{"formula": "hexagonal LaPr6Pd", "sg": "No. 187", "xc": "r2SCAN meta-GGA", "bulk modulus K [GPa]": 29}
{"formula": "tetragonal HfWCo2Si2", "sg": "No. 115", "xc": "HSE06 hybrid DFT", "calculated min. direct gap [eV]": 1.53}
{"formula": "triclinic TiV2O7", "sg": "No. 2", "xc": "r2SCAN+U", "formation enthalpy [eV/atom]": -2.59}
{"formula": "tetragonal CsMnP", "sg": "No. 129", "xc": "HSE06 hybrid DFT", "calculated band gap Eg [eV]": 1.54}
{"formula": "orthorhombic iron(II,III) oxide (Fe3O4)", "sg": "No. 74", "xc": "r2SCAN+U", "μ_0M_s [T]": 0.62, "observed": "Fe3O4 (inverse spinel, Fd-3m): saturation magnetisation 0.603 T (saturation)"}
{"formula": "Pd3SnO8", "sg": "P2", "xc": "r2SCAN meta-GGA", "density [g/cm³]": 7.23, "ΔE vs. competing phases [meV atom⁻¹]": 47, "cohesive energy of the solid [eV/atom]": 3.95}
{"formula": "orthorhombic MgTa2N4", "sg": "No. 63", "xc": "HSE06, with r2SCAN's spin-orbit correction", "calculated energy gap of the photodiode's absorbing layer [eV]": 1.32}
{"formula": "triclinic TlLa2NbMo2O12", "sg": "No. 2", "case": "temperature: 300", "xc": "Boltzmann equation in r2SCAN", "average lattice thermal conductivity at 300 K from the Boltzmann transport equation with r2SCAN [W/mK]": 0.95, "κ_lat along the lowest-conductivity axis (T = 300 K, BTE, r²SCAN) [W/mK]": 0.64, "κph anisotropy ratio (max/min, 300 K, r2SCAN-BTE)": 1.79, "mean fractional phonon linewidth ⟨Γ/ω⟩ at T = 300 K from r²SCAN [%]": 4.0, "wave-like tunneling fraction of the lattice thermal conductivity at 300 K from the Boltzmann transport equation with r2SCAN [%]": 47.41}
{"formula": "rhombohedral NaThS2(0001) slab", "sg": "No. 166", "xc": "r2SCAN+rVV10", "surface energy γ [J m-2]": 0.65}
{"formula": "orthorhombic Ni7O8", "sg": "No. 65", "case": "double counting: following, bands: r2scan, kelvin: 600, wavelength: 633", "xc": "r2SCAN+DMFT at 600 K with a U on the anions, paramagnetic, at long wavelengths", "long-wavelength refractive index from DMFT": 2.09}
{"formula": "monoclinic HfTeO5(10-2) slab", "sg": "No. 15", "xc": "r2SCAN meta-GGA", "surface energy γ [J m-2]": 1.08}
{"formula": "orthorhombic Cs5SnBi2P", "sg": "No. 62", "xc": "r2SCAN+rVV10", "shear modulus G [GPa]": 6, "Young's modulus E [GPa]": 15}
{"formula": "tetragonal Na4Ag2O", "sg": "No. 139", "xc": "r2SCAN meta-GGA", "bulk modulus K [GPa]": 39}
{"formula": "MnFe2TcO6", "sg": "R3", "xc": "r2SCAN+U", "maximum atomic magnetic moment μ_max [Bohr magnetons]": 4.04, "μ_0M_s [T]": 0.22, "energy by which FM order is favored over the best competing order [meV per magnetic atom]": -244.9}
{"formula": "orthorhombic Fe8OsBe6Si9(100) slab", "sg": "No. 65", "case": "spin polarisation off", "xc": "r2SCAN meta-GGA", "surface energy γ [J m-2]": 2.01}
{"formula": "MoSeS", "sg": "P-3m1", "xc": "HSE06 with spin-orbit coupling where it matters, at 300 K", "electron density-of-states effective mass (HSE06) [mₑ]": 2.23}
{"formula": "monoclinic Mg5Hf9N14", "sg": "No. 12", "xc": "r2SCAN meta-GGA", "shear modulus G [GPa]": 168, "Young's modulus E [GPa]": 404}
{"formula": "PtO2", "sg": "R-3m", "case": "(0001) surface", "xc": "r2SCAN+D4", "valence band maximum below the vacuum level [eV]": 7.18}
{"formula": "triclinic Ca4HfTi3Si4O20", "sg": "No. 2", "xc": "PBE0", "minimum optical phonon frequency at q = 0 [1/cm]": 72, "highest zone-centre phonon wavenumber with the longitudinal-optical (LO) correction [1/cm]": 1045}
{"formula": "trigonal NaYZn2Te4", "sg": "No. 164", "xc": "HSE06 with spin-orbit coupling where it matters, at 300 K", "electron density-of-states effective mass (HSE06) [mₑ]": 1.08}
{"formula": "trigonal SnSbSe3", "sg": "No. 164", "xc": "r2SCAN meta-GGA", "formation enthalpy [eV/atom]": -0.32}
{"formula": "cubic iridium ditelluride (IrTe2)", "sg": "No. 205", "xc": "r2SCAN+rVV10", "bulk modulus K [GPa]": 126, "observed": "bulk modulus 126 GPa (powder)"}
{"formula": "cubic Dy3PbB", "sg": "No. 221", "case": "gap: HSE06, wavelength: 384, period: 106, width: 32, height: 158", "xc": "Meep, on r2SCAN", "extinction ratio of the wire grid at 384 nm [dB]": 46.6, "TM transmittance of the wire-grid polarizer at 384 nm [%]": 60}
{"formula": "ε-gallium selenide", "xc": "r2SCAN+rVV10", "formation enthalpy [eV/atom]": -0.68, "observed": "formation enthalpy -159 kJ/mol (298 K)"}